DFT results

| Formula | Symmetry | System | Theory | Remark | Result | lab value |
|---|---|---|---|---|---|---|
| GaAl3P2Sb2 | P-4m2 | - | DFT-PBE | - | lattice constant a 4.152 Å; lattice constant c 11.64 Å; density 3.773 g/cm³; mean distance to the nearest neighbour 2.512 Å; shortest distance from Al to its first shell of neighbours 2.439 Å; longest distance from Al to its first shell of neighbours 2.643 Å | - |
| magnetite (Fe3O4) | Fd-3m | -2.4% uniaxial strain along [111] | DFT-PBE | not the ground state; doubtful: the cells may be in different spin or electronic states, so their differences needn't come from the stated change | lattice constant a 8.418 Å; density 5.157 g/cm³; mean distance to the nearest neighbour 1.956 Å; shortest distance from Fe to its first shell of neighbours 1.901 Å; longest distance from Fe to its first shell of neighbours 2.084 Å; mean transverse strain -0.555 % | unstrained Fe3O4 (magnetite, inverse spinel, Fd-3m): density 5.18 g/cm³; unstrained Fe3O4 (spinel, Fd-3m): a = 8.39 Å (293 K) |
| W3MoIr2Cu2 | Pm | +3% biaxial strain in the (010) plane | DFT-r2SCAN | - | lattice constant a 5.516 Å; lattice constant b 4.355 Å; lattice constant c 5.671 Å; density 16.07 g/cm³; mean distance to the nearest neighbour 2.680 Å; shortest distance from Cu to its first shell of neighbours 2.652 Å | - |
| ordered Ta0.5Nb0.5N | P4/mmm | - | DFT-r2SCAN | - | lattice constant a 3.117 Å; lattice constant c 4.405 Å; density 11.71 g/cm³; mean distance to the nearest neighbour 2.203 Å | - |
| ordered Sn0.1Si0.4Ge0.5 | Cm | +1.5% uniaxial strain along [010] | DFT-PBEsol | - | lattice constant a 13.20 Å; lattice constant b 4.055 Å; lattice constant c 9.754 Å; density 4.350 g/cm³; mean distance to the nearest neighbour 2.417 Å; shortest distance from Sn to its first shell of neighbours 2.588 Å | - |
| HfZrTi2W8 | P3m1 | -1.2% biaxial strain in the (0001) plane | DFT-PBE | - | lattice constant a 5.318 Å; lattice constant c 8.709 Å; density 14.29 g/cm³; mean distance to the nearest neighbour 2.778 Å; shortest distance from Hf to its first shell of neighbours 3.119 Å; longest distance from Hf to its first shell of neighbours 3.304 Å | - |
| ZnTiCS | R3m | - | DFT-PBE | - | lattice constant a 3.631 Å; lattice constant c 17.70 Å; density 3.879 g/cm³; mean distance to the nearest neighbour 2.040 Å | - |
| ordered Ga0.25Al0.75N | Cm | -1.5% biaxial strain in the (001) plane | DFT-PBEsol | - | lattice constant a 11.28 Å; lattice constant b 3.083 Å; lattice constant c 5.441 Å; density 4.093 g/cm³; mean distance to the nearest neighbour 1.884 Å; shortest distance from Al to its first shell of neighbours 1.872 Å | - |
| cubic SrSnO3 | Pm-3m | - | DFT-PBE | - | lattice constant a 4.112 Å; density 6.074 g/cm³; mean distance to the nearest neighbour 2.226 Å; shortest distance from Sn to its first shell of neighbours 2.056 Å; longest distance from Sn to its first shell of neighbours 2.056 Å | SrSnO3 (perovskite, Pnma): density 6.434 g/cm³ (from unit-cell volume) |
| alpha-CdSO4 | - | - | DFT-PBE | - | lattice constant a 6.586 Å; lattice constant b 4.860 Å; lattice constant c 4.888 Å; density 4.426 g/cm³; mean distance to the nearest neighbour 1.622 Å | a = 6.558, b = 4.698, c = 4.719 Å (diffraction, on the paper's own axes), density 4.691 g/cm³ (293 K) |
| GdNi4B4 | P42/nmc | - | PBE+U | - | lattice constant a 5.061 Å; lattice constant c 7.066 Å | - |
| Sc2InN3 | P-3m1 | - | DFT-PBE | - | lattice constant a 3.246 Å; lattice constant c 15.82 Å; density 5.678 g/cm³; mean distance to the nearest neighbour 2.282 Å | - |